Calculated properties

With PBEsol, we obtain for Cu₄Zn₂Si₂SeS₇ in Pm a formation energy of -0.6 eV per atom.
Calculations on TaIrGe in F4̄3m with PET-OMAD-S (machine-learned potential) yield a formation energy of -0.6 eV per atom.
With LDA, we obtain for BaSrMg₄As₄ in C2/m a formation energy of -1.0 eV per atom.
With WC, we obtain for SnS2 in Pbcn (remark: doubtful: it includes the strain energy of another functional's geometry) a formation energy of -0.3 eV per atom. Experimentally, SnS2 (P-3m1) has a formation enthalpy of -153 kJ/mol.
With HSE06, we obtain for TiPdS₂ in P6̄m2 a formation energy of -1.0 eV per atom.
With rVV10, we obtain for NbWS₄ in Amm2 a formation energy of -1.0 eV per atom.
With PBEsol, we obtain for ordered AlP₀.₆₂₅Sb₀.₃₇₅ in Pm a formation energy of -0.3 eV per atom.
Calculations on ZnAlAsTe in R3m with OFR2 yield a formation energy of -0.5 eV per atom.
Calculations on Mo₃P in Pm3̄n with r²SCAN+SOC yield a formation energy of -0.2 eV per atom.
Calculations on InGaAlSb₃ in Cc with vdW-DF-cx (remark: doubtful: it includes the strain energy of another functional's geometry) yield a formation energy of -0.1 eV per atom.
With PBEsol, we obtain for InSbTe₂ in P4/mmm (remark: doubtful) a formation energy of -0.1 eV per atom.
Calculations on Cu₂As in P4/nmm with MACE-MPA-0 (machine-learned potential) yield a formation energy of 0.0 eV per atom.